First-principles data

When YTiSi [P4/nmm, #129] is calculated with RPBE, the calculated VBM–CBM gap is 0.00 eV.
When NaLiZrMoO6 [R3, #146] is calculated with PBEsol, the calculated VBM–CBM gap is 2.40 eV.
As measured, Cd0.5Zn0.5Se (alloy, F-43m) has a band gap of 2.1 eV (experimental value quoted from Adachi's 2009 compilation). We ran PBEsol on ordered Cd0.5Zn0.5Se [R3m, #160] and found that its calculated VBM–CBM gap is 0.62 eV.
We ran PBE on Mg2CdZn3O6 [R3, #146] and found that its calculated VBM–CBM gap is 1.41 eV.
In the lab, MoS1.5Se0.5 (alloy, P63/mmc) shows an optical gap of 1.79 eV (1 layer, photoluminescence). When ordered MoS1.5Se0.5 [P21/m, #11] ((001)-plane biaxial strain: +2.4%, cell clamped out of plane) is calculated with r2SCAN+D3(BJ), the calculated VBM–CBM gap is 0.61 eV.
We ran HSE06 on ordered InP0.5As0.5 [P-4m2, #115] and found that its calculated VBM–CBM gap is 0.72 eV.
When ordered In0.25Ga0.5Al0.25P [Pm, #6] ((010)-plane biaxial strain: +1.5%, cell clamped out of plane) is calculated with HSE06@PBE, the calculated VBM–CBM gap is 1.63 eV.
Experimentally, AlN (zincblende, F-43m) at ambient pressure has a band gap of 5.34 eV. We ran r2SCAN on AlN (aluminum nitride) [F-43m, #216] (pressure: 3 GPa) and found that its calculated VBM–CBM gap is 3.95 eV.
When BaMnAsCl [Cm, #8] is calculated with HSE06, the calculated VBM–CBM gap is 1.73 eV.
When HfSiC2 [P63mc, #186] is calculated with PBEsol, the calculated VBM–CBM gap is 1.01 eV.
We ran PBEsol on Pb2SnSeTe2 [Imm2, #44] (biaxially strained by +1.6% in the (010) plane) (remark: doubtful: the gap is so narrow that the bands may be crossed or inverted) and found that its calculated VBM–CBM gap is 0.07 eV.
When ordered GaSe0.875S0.125 [P3m1, #156] (biaxially strained by +1% in the (0001) plane) is calculated with HSE06@PBE, the calculated VBM–CBM gap is 1.28 eV.
Measurements on SiC (hexagonal, P63mc) find a band gap of 3.26 eV. When SiC (silicon carbide) [R-3m, #166] is calculated with vdW-DF-C09, the calculated VBM–CBM gap is 0.00 eV.
We ran HSE03 on ScInGaN3 [P3m1] and found that its calculated VBM–CBM gap is 1.70 eV.
We ran PBEsol on AgCrS2 (silver chromium disulfide) [R3m, #160] (AFM, alternating (10-10) planes) and found that its calculated VBM–CBM gap is 0.65 eV.
When ordered Ba0.5Ca0.5HfO3 [I-42m, #121] (pressure: 3 GPa) is calculated with HSE06@PBE, the calculated VBM–CBM gap is 5.99 eV.